Formula  Space group  Case  Functional  Remark  Result  observed
BiMgNa  P4/nmm, tetragonal  -  PET-OMAD-S (machine-learned potential)  -  lowest optical phonon at the zone centre (negative if imaginary) 57.26 cm⁻¹  -
Ru4GeSi3  R3  -  r²SCAN  -  energy of formation -0.55 eV per atom  -
MoP  P-6m2, hexagonal  -  WC  -  density of states within about 0.2 eV of the Fermi level 0.375 states/eV per atom; mean Fermi velocity 6.438 10⁵ m/s  -
rock salt CZr  Fm-3m, cubic  -  PBE+SOC  -  density of states within about 0.2 eV of the Fermi level 0.150 states/eV per atom; mean Fermi velocity 5.407 10⁵ m/s  -
N<sub>6</sub>Nb<sub>5</sub>Zr  C2/m, monoclinic  -  optB88-vdW  -  density of states within about 0.4 eV of the Fermi level 0.450 states/eV per atom  -
CoO<sub>4</sub>V  Cmmm, orthorhombic  -  MACE-MPA-0 (machine-learned potential)  -  bulk modulus 110 GPa  -
rutile TiO2  P42/mnm  +1.5% biaxial strain in the (100) plane  PET-MAD-S 1.6 (machine-learned potential)  -  lowest optical phonon at the zone centre (negative if imaginary) -159.5 cm⁻¹  -
1T-NiTe<sub>2</sub>  -  -  LDA  -  energy of formation -0.23 eV per atom  formation enthalpy -21 kcal/mol (298 K)
BiGaGe<sub>2</sub>Te<sub>5</sub>  P3m1, trigonal  40% unlike-species pairs, P3m1 ordering  LDA  -  density of states within about 0.4 eV of the Fermi level 0.334 states/eV per atom  -
I<sub>2</sub>O<sub>5</sub>  P2<sub>1</sub>/c, monoclinic  biaxially strained by -3% in the (010) plane  GGA-PBEsol  -  hole mass (harmonic mean over directions) 2.219 m_e; energy relative to the unstrained cell 5.473 meV/atom; mean in-plane stress, positive in tension -2.066 GPa  -
Cd<sub>2</sub>Gd<sub>5</sub>Sb<sub>6</sub>  Pbam, orthorhombic  -  PBE+U  -  net moment 2.76 μB per atom  -
GaInO<sub>6</sub>Sc<sub>2</sub>  P1, triclinic  57% unlike-species pairs, P1 ordering  GGA-PBE  -  energy of formation -2.52 eV per atom  -
Ge<sub>2</sub>MoSi<sub>2</sub>W  P4/mmm, tetragonal  -  MACE-MPA-0 (machine-learned potential)  -  bulk modulus 202 GPa  -
Au<sub>3</sub>Ni<sub>3</sub>Sn<sub>2</sub>  Pm, monoclinic  +1% (001) biaxial strain, out-of-plane dimension fixed  GGA-PBEsol  doubtful: the average over energy may be far from the value at the Fermi level itself, and can even change the other way  density of states within about 0.2 eV of the Fermi level 0.533 states/eV per atom  -
antimonselite (Sb<sub>2</sub>Se<sub>3</sub>)  -  biaxially strained by -0.75% in the (100) plane  PBEsol+D3(BJ)  -  computed band gap 0.81 eV  unstrained Sb2Se3 (Pnma): band gap 1.18 eV (298 K)
Al<sub>2</sub>InN<sub>6</sub>Y<sub>3</sub>  P3m1, trigonal  -  BLYP  doubtful: it includes the strain energy of another functional's geometry  energy of formation -1.11 eV per atom  -
AlInO<sub>3</sub>  R3c, rhombohedral  cell parameters taken from ScInO<sub>3</sub>  GGA-PBEsol  -  lowest optical phonon at the zone centre (negative if imaginary) 98.84 cm⁻¹; mean electronic relative permittivity 4.628  -
HfPtSe<sub>2</sub>Te<sub>2</sub>  Pm, monoclinic  biaxially strained by -1.5% in the (100) plane  PBE+D3(BJ)  -  density of states within about 0.2 eV of the Fermi level 0.271 states/eV per atom; energy relative to the unstrained cell 3.582 meV/atom; mean in-plane stress, positive in tension -1.503 GPa  -
AgAsHgS<sub>3</sub>  Cc, monoclinic  biaxially strained by +1% in the (001) plane  mBJ  -  hole mass (harmonic mean over directions) 1.398 m_e  -
MoNb  Pm-3m, cubic  -  r²SCAN  -  energy of formation -0.13 eV per atom  -
FeLi<sub>3</sub>N<sub>2</sub>  Ibam, orthorhombic  -1% uniaxial deformation along [010]  GGA-PBEsol  -  density of states within about 0.4 eV of the Fermi level 0.380 states/eV per atom; spin polarisation near the Fermi level -29.22 %; largest spin moment on one atom 0.542 μB; energy relative to the unstrained cell 0.838 meV/atom; uniaxial stress, positive in tension -2.465 GPa  -
GeSi3  R3m  -2.4% uniaxial strain along [0001]  GGA-PBEsol  -  mean transverse strain 0.446 %  -
NbO<sub>6</sub>Pb<sub>2</sub>Sc  Pmm2, orthorhombic  biaxially strained by -1% in the (010) plane  GGA-PBEsol  -  energy relative to the unstrained cell 2.225 meV/atom; mean in-plane stress, positive in tension -2.366 GPa  -
CCrNTa  R3m, rhombohedral  -  GGA-PBEsol  -  volume 9.8 Å³ per atom  -
Mg<sub>5</sub>S<sub>2</sub>Se<sub>3</sub>  I-4m2, tetragonal  -  optB86b-vdW  -  mean electron mass 0.23 electron masses  -
FePtNi2  P-6m2  +1.2% uniaxial strain along [1-100]  MACE-MPA-0 (machine-learned potential)  -  energy relative to the unstrained cell 0.996 meV/atom; uniaxial stress, positive in tension 2.146 GPa  -
CsI<sub>8</sub>Rb  Pc, monoclinic  biaxially strained by +1% in the (001) plane  HSE06@PBE  -  computed smallest direct gap 2.655 eV  -
hcp Cd  -  biaxially strained by -3% in the (10-10) plane  CHGNet 0.3.0 (machine-learned potential)  -  volume 22.5 Å³ per atom  unstrained Cd (P63/mmc): volume 21.59 Å³/atom (diffraction)
CSiSn<sub>2</sub>  R3m, rhombohedral  -  MACE-MPA-0 (machine-learned potential)  -  energy of formation 0.49 eV per atom  -
O<sub>6</sub>SnSrZr<sub>2</sub>  Pmm2, orthorhombic  -  GGA-PBE  -  density 5.434 g/cm³; mean distance to the nearest neighbour 2.138 Å; lattice constant a 4.116 Å; lattice constant b 8.314 Å; lattice constant c 4.329 Å; mean distance from the Sn site to its 4 nearest neighbours 2.371 Å  -
MgO<sub>3</sub>Zn<sub>2</sub>  Imm2, orthorhombic  -1% uniaxial deformation along [010]  GGA-PBE  -  longest distance from Mg to its first shell of neighbours 1.983 Å; mean transverse strain 0.342 %  -
SiO2  Cc  -  HSE06@PBE  -  computed smallest direct gap 7.355 eV  SiO2 (P42/mnm): optical gap 8.75 eV (single crystal, 290 K, optical absorption threshold)